Simulation summary

DFT-r2SCAN run on FeMn3B2 in Fmm2, no. 42, (001) plane strained biaxially by -1% (remark: without LO-TO splitting) finished: highest optical phonon frequency at Γ = 635 cm^-1
DFT-r2SCAN run on ordered Sn0.5Ge0.25Si0.25 in P3m1, no. 156 (remark: without LO-TO splitting) finished: highest optical phonon frequency at Γ = 430 cm^-1
DFT-PBEsol run on Si7Ge9 in P3m1 (remark: without LO-TO splitting) finished: highest optical phonon frequency at Γ = 477 cm^-1
DFT-r2SCAN run on sodium cadmium phosphate in I-4, no. 82, (100) plane strained biaxially by -3% (remark: without LO-TO splitting) finished: highest optical phonon frequency at Γ = 1033 cm^-1
DFT-r2SCAN run on ordered Mg0.75Hg0.25Te in P-43m, no. 215, ε_[001] = +3%, uniaxial (remark: without LO-TO splitting) finished: highest optical phonon frequency at Γ = 269 cm^-1
PET-MAD-S 1.6 (machine-learned potential) run on Ti2TaAl3 in Cmmm, no. 65 (remark: without LO-TO splitting) finished: highest optical phonon frequency at Γ = 319 cm^-1
PET-OMAD-S (machine-learned potential) run on VCoGe in P63/mmc, no. 194 (remark: without LO-TO splitting) finished: highest optical phonon frequency at Γ = 302 cm^-1
DFT-r2SCAN run on Ti3Zn2In in P4/mmm, no. 123 (remark: without LO-TO splitting) finished: highest optical phonon frequency at Γ = 243 cm^-1
HSE03 run on SrPt2GeAl in I-4m2, no. 119 (remark: without LO-TO splitting) finished: highest optical phonon frequency at Γ = 274 cm^-1
DFT-r2SCAN run on ordered Mg0.75Cd0.25Se0.5Te0.5 in R3m, no. 160 (remark: without LO-TO splitting) finished: highest optical phonon frequency at Γ = 320 cm^-1
PET-MAD-S 1.6 (machine-learned potential) run on ordered CdS0.6Se0.2Te0.2 in Imm2, no. 44 (remark: without LO-TO splitting) finished: highest optical phonon frequency at Γ = 272 cm^-1
r²SCAN+rVV10 run on hexagonal boron nitride, +1.5% shear deformation between [1-100] and [0001] (remark: doubtful: the differences between the cells may be largely numerical noise or rounding; without LO-TO splitting) finished: highest optical phonon frequency at Γ = 1371 cm^-1; vs measured: unstrained BN (hexagonal, AA' stacking, P63/mmc): highest zone-centre phonon = 1366 cm⁻¹ (Raman spectroscopy)
PET-OMat-S (machine-learned potential) run on YAu5 in P-62m, no. 189 (remark: without LO-TO splitting) finished: highest optical phonon frequency at Γ = 165 cm^-1
DFT-r2SCAN run on ordered GaP0.4As0.6 in I-4m2, no. 119 (remark: without LO-TO splitting) finished: highest optical phonon frequency at Γ = 364 cm^-1
DFT-r2SCAN run on ordered GaP0.25As0.75 in P-4m2, no. 115 (remark: without LO-TO splitting) finished: highest optical phonon frequency at Γ = 357 cm^-1
SevenNet-l3i5 (machine-learned potential) run on CaMgGa2 in Fm-3m, no. 225 (remark: without LO-TO splitting) finished: highest optical phonon frequency at Γ = 213 cm^-1